Computed values

crystal, symmetry, case, functional, remark, average volume per atom [A^3/atom], observed
TiMo3, "P4/mmm, #123", -, revTPSS, -, 15.4, -
Sn4S2SeTe, "P4mm, #99", -, LDA, -, 25.9, -
VIrO4, Cmmm, -, r²SCAN, -, 10.2, -
Al2Sn2SeS3, "Fmm2, #42", -, HSE06, -, 24.6, -
lead metastannate, "R-3, #148", -, PET-OMAD-S (machine-learned potential), doubtful: it relaxed to a cell whose proportions differ from the given one's by over 8%, 16.4, PbSnO3 (Fd-3m): volume 15.39 Å³/atom (diffraction)
In2AlGaPAs3, "Cm, #8", -, GGA-PBEsol, -, 24.6, -
LaAu2Sn2, "I4/mmm, #139", -, HSE06, -, 24.5, -
InGaAl2N3As, "Cm, #8", -, GGA-PBEsol, -, 14.2, -
GaAl6P4As3, R3m, +1% biaxial strain in the (11-20) plane, PET-OMat-S (machine-learned potential), -, 22.3, -
GaIn4N5, Imm2, -, PET-OMat-S+D3(BJ) (machine-learned potential), -, 14.8, -
GaAlN2, P4/mmm, +2% biaxial strain in the (100) plane, r²SCAN, -, 9.1, -
dimolybdenum carbide, "P-3m1, #164", -, optB88-vdW, -, 12.8, -
NaLi2BrI2, "I4/mmm, #139", -, GGA-PBEsol, -, 25.9, -
gamma′-trinickel aluminide, -, +2% uniaxial deformation along [001], LDA, -, 10.5, -
SrCaNi2Ag2Si4, C222, -, GGA-PBEsol, -, 17.2, -
Rb4AuICl2, "P2/m, #10", -, rev-vdW-DF2, -, 41.1, -
HgSc4As4Se, "R3m, #160", +1.5% uniaxial deformation along [11-20], HSE06, -, 28.6, -
V2IrRh5, "I4/mmm, #139", -, GGA-PBEsol, -, 13.3, -
C3Si5, "R3m, #160", -, MS-PBEl, -, 12.2, -
SrH4O2BrCl, Cm, -, r²SCAN, -, 18.1, -
Cd4SeTe3, "I-42m, #121", -, LDA, -, 31.6, -
MgZnO2, "Pmmn, #59", 4 GPa, vdW-DF-C09, -, 9.4, -
AgInAl3, I4mm, -, PET-MAD-S 1.6 (machine-learned potential), -, 19.6, -
In3Al3P5Sb, "Cm, #8", -, PET-OMat-S (machine-learned potential), -, 24.9, -
CdTi2Mo, "P4/mmm, #123", -, vdW-DF3-opt2, -, 17.0, -
ZrNb2N3, "P-6m2, #187", -, PET-OMAD-S (machine-learned potential), -, 10.8, -
HfZrCr4, F-43m, -, r²SCAN, -, 14.8, -
PbGe4SeTe4, "I4/mmm, #139", -, rev-vdW-DF2, -, 28.4, -
chalcopyrite AgTlSe2, I-42d, -, CAM-B3LYP, -, 29.6, AgTlSe2 (P-31m): volume 28.01 Å³/atom (diffraction)
SrMg2Au, "Cmcm, #63", -, vdW-DF-C09, -, 25.2, -
lanthanum tantalate, "I4_1/a, #88", -, PET-OMat-S (machine-learned potential), -, 14.4, LaTaO4 (Cmc21): volume 13.72 Å³/atom (diffraction)
TeSe2, C2, -1% uniaxial strain along [010], HSE06+D3, -, 30.3, -